DFT results

formula; symmetry; system; theory; remark; result; measured
InScS3; -; Y_{Sc} center in a sheet, 1 in 4; r2SCAN meta-GGA; -; "calculated largest eigenvalue gap in the neighborhood of the Fermi level 2.360 eV; calculated energy separation between the highest filled and lowest empty states 2.360 eV"; -
Pb5S2Se2Te; Cm; -; HSE06 hybrid DFT; -; "calculated largest eigenvalue gap in the neighborhood of the Fermi level 0.846 eV; calculated energy separation between the highest filled and lowest empty states 0.846 eV"; -
cotunnite-type CaF2; -; Zn_{Ca} center, 1 in 8; GW (G0W0 from r²SCAN); -; "calculated largest eigenvalue gap in the neighborhood of the Fermi level 10.19 eV; calculated energy separation between the highest filled and lowest empty states 10.19 eV"; undoped CaF2 (fluorite, Fm-3m): band gap 12.0 eV
VMg3O4; Pm-3m; neutral v_{V} center, 32-atom cell; HSE06 hybrid DFT; doubtful; calculated largest eigenvalue gap in the neighborhood of the Fermi level 1.546 eV; -
Sr3As2; P-3m1; Ge_{As} center, 1 in 12; B3PW91; doubtful; "calculated largest eigenvalue gap in the neighborhood of the Fermi level 0.730 eV; calculated energy separation between the highest filled and lowest empty states 0.730 eV"; -
Al5Ga3As8; Pmm2; Si_{Ga} center (site 1 of 2), 1 in 6; DFT-LDA; -; "calculated largest eigenvalue gap in the neighborhood of the Fermi level 0.883 eV; calculated energy separation between the highest filled and lowest empty states 0.000 eV"; -
Ca6Si2O; P2_1/c; Cd_{Ca} center (site 1 of 3), 1 in 24; MGGAC; -; "calculated largest eigenvalue gap in the neighborhood of the Fermi level 0.482 eV; calculated energy separation between the highest filled and lowest empty states 0.482 eV"; -
BaGe7P12; R-3; -; HSE06 hybrid DFT; -; "calculated largest eigenvalue gap in the neighborhood of the Fermi level 1.668 eV; calculated energy separation between the highest filled and lowest empty states 1.668 eV"; band gap 1.6 eV (powder, diffuse reflectance)
Pb8SSe6Te; Cmmm; -; r²SCAN0; -; "calculated largest eigenvalue gap in the neighborhood of the Fermi level 1.540 eV; calculated energy separation between the highest filled and lowest empty states 1.540 eV"; -
AlAsSe3; C2/m; neutral Al_{As} center, 30-atom cell; N12; -; "calculated largest eigenvalue gap in the neighborhood of the Fermi level 0.815 eV; calculated energy separation between the highest filled and lowest empty states 0.815 eV"; -
wurtzite-stannite SnHgAg2Se4; -; Bi_{Ag} center, 1 in 8; GW (G0W0 from r²SCAN); -; "calculated largest eigenvalue gap in the neighborhood of the Fermi level 0.694 eV; calculated energy separation between the highest filled and lowest empty states 0.694 eV"; -
Sc2Sr2O5; C2/m; neutral V_{O} center (4-fold site), 36-atom cell; AM05; -; "calculated largest eigenvalue gap in the neighborhood of the Fermi level 2.513 eV; calculated energy separation between the highest filled and lowest empty states 0.813 eV"; -
VNCl4; P-1; neutral N_{i} center, 36-atom cell; DD-r²SCANH; -; "calculated largest eigenvalue gap in the neighborhood of the Fermi level 3.230 eV; calculated energy separation between the highest filled and lowest empty states 3.230 eV; cell spin magnetic moment 3 Bohr magnetons; maximum local spin moment 1.728 Bohr magnetons"; -
Sr2P2O7; C2/m; Sn_{P} center, 16.7% Sn; HSE06 hybrid DFT; -; "calculated largest eigenvalue gap in the neighborhood of the Fermi level 3.466 eV; calculated energy separation between the highest filled and lowest empty states 2.221 eV; cell spin magnetic moment 1 Bohr magnetons; maximum local spin moment 0.831 Bohr magnetons"; -
PtSi3P2; P1; B_{Si} center (site 1 of 6), 5.56% B; EV93; -; "calculated largest eigenvalue gap in the neighborhood of the Fermi level 0.578 eV; calculated energy separation between the highest filled and lowest empty states 0.000 eV"; -
orthorhombic LaYO3; Pnma; Ba substituting for Y, 12.5% Ba; SCAN+rVV10; -; "calculated largest eigenvalue gap in the neighborhood of the Fermi level 3.796 eV; calculated energy separation between the highest filled and lowest empty states 0.782 eV"; -